Calculated properties

SnMg4Ge [P4/mmm, no. 123] by revPBE -> volume 24.7 Å³ per atom
AlInS3 [R32, no. 155] by MACE-MPA-0 (machine-learned potential) -> bulk modulus 83 GPa
Fe3Mn2 [C2/m, no. 12] by MEAM (force field) (remark: without LO-TO splitting) -> top optical phonon 263 cm⁻¹
HfZr2TiO8 [Pm], +1% uniaxial strain along [001], other dimensions held by LDA -> hole mass (harmonic mean over directions) 2.442 m_e, energy relative to the unstrained cell 0.848 meV/atom, uniaxial stress, positive in tension 1.375 GPa
ZnCdMgSe3 [P3m1, no. 156] by MACE-MPA-0 (machine-learned potential) -> energy of formation -0.85 eV per atom
ZnCd3S4 [Pm, no. 6] by r2SCAN -> density 4.615 g/cm³, mean distance to the nearest neighbour 2.441 Å, lattice constant a 6.651 Å, lattice constant b 4.056 Å, lattice constant c 7.080 Å, β of the conventional cell 90.11 °
nickel monosilicide (NiSi) [Pmmn, no. 59], pressurized to 8 GPa by vdW-DF-cx -> density of states within about 0.2 eV of the Fermi level 0.273 states/eV per atom, mean Fermi velocity 5.850 10⁵ m/s
CoPtNi [Imm2] by r2SCAN -> calculated band gap 0.00 eV
Ag5PS4Cl2 [Amm2, no. 38], [001], [100] shear strain component = +2.25% by PBE0@PBE -> calculated band gap 3.33 eV [measured: unstrained Ag5PS4Cl2 (Amm2): optical gap 2.71 eV (at room temperature, by diffuse reflectance)]
SnMgO2 [P4/nmm] by LDA -> calculated band gap 1.59 eV
GaLiCs2H4F2 [C2/m, no. 12], ε_[001] = -2%, uniaxial by PBEsol -> lattice constant a 10.63 Å, lattice constant b 6.034 Å, lattice constant c 4.858 Å, density 4.098 g/cm³, mean distance to the nearest neighbour 2.048 Å, shortest distance from H to its first shell of neighbours 1.721 Å
germanium disulphide (GeS2) [P42/nmc, no. 137] by LDA -> calculated smallest direct gap 1.085 eV
ZnCdTe2 [P3m1, no. 156], (0001) in-plane biaxial strain of +0.8% by HSE06@PBE -> calculated band gap 1.65 eV
WMoN2 [Pmm2], -2% biaxial strain in the (100) plane by r2SCAN -> density of states within about 0.2 eV of the Fermi level 0.498 states/eV per atom, energy relative to the unstrained cell 20.32 meV/atom, mean in-plane stress, positive in tension -16.39 GPa
HfTiW4 [F-43m] by PBE -> density of states within about 0.2 eV of the Fermi level 0.429 states/eV per atom
PbSnGe2 [P-4m2, no. 115] by PET-OMAD-S (machine-learned potential) -> volume 30.1 Å³ per atom
TiHf3N4 [Pm-3m, no. 221] by PET-OMAD-S (machine-learned potential) -> energy of formation -1.93 eV per atom
FeCo [R-3m, no. 166] by PBEsol -> volume 10.7 Å³ per atom [measured: FeCo (Pm-3m): volume 11.66 Å³/atom (diffraction)]
Cd8S5Se3 [P3m1, no. 156] by r2SCAN -> lowest optical phonon at the zone centre (negative if imaginary) 18.05 cm⁻¹
Zn2PBr [R3m, no. 160] by PBE+D3(BJ) -> energy of formation -0.41 eV per atom
rutile tin(IV) oxide [P42/mnm, no. 136] by PBEsol -> elastic constant C44 89.11 GPa, Poisson's ratio (Hill average) 0.300 [measured: C44 103.1 GPa (cassiterite (rutile structure), 298 K), Poisson's ratio 0.294 (rutile, 298 K, Hill average from single-crystal constants, ultrasonic pulse)]
Ni4Si3Ge [Pm, no. 6], ε = +3% along [100], all other strain components zero by PBE -> mean distance to the nearest neighbour 2.325 Å, shortest distance from Si to its first shell of neighbours 2.302 Å, longest distance from Si to its first shell of neighbours 2.790 Å
SnSiO4 [P21, no. 4], in the GeSiO4 lattice by HSE06@PBE -> calculated smallest direct gap 4.321 eV
V4SrBaO8 [P21, no. 4] by PBE+U -> largest spin moment on one atom 1.920 μB
NbZrCaKO6 [F-43m, no. 216] by revPBE -> calculated smallest direct gap 2.449 eV
Ge4SSe3 [Pm], +3.6% uniaxial strain along [100], other dimensions held by HSE06@PBE -> calculated band gap 1.69 eV [measured: GeS0.25Se0.75 (alloy, Pnma): band gap 1.27 eV (nanostructure, diffuse reflectance)]
Cd3MgO4 [P3m1, no. 156] by PBEsol -> energy of formation -1.39 eV per atom
Rh3Si2 [P-3m1, no. 164], (0001) in-plane biaxial strain of +1% by PBEsol -> density of states within about 0.2 eV of the Fermi level 0.236 states/eV per atom, energy relative to the unstrained cell 2.873 meV/atom, mean in-plane stress, positive in tension 3.391 GPa
hcp palladium by LDA (remark: without LO-TO splitting) -> top optical phonon 233 cm⁻¹
Sn5CdS6 [Pm, no. 6] by LDA -> calculated smallest direct gap 0.724 eV
Cs2PdC2 [P-3m1] by PBEsol -> mean electron mass 0.45 electron masses
AlPtMo3Nb3 [R3, no. 146] by SevenNet-l3i5 (machine-learned potential) -> bulk modulus 206 GPa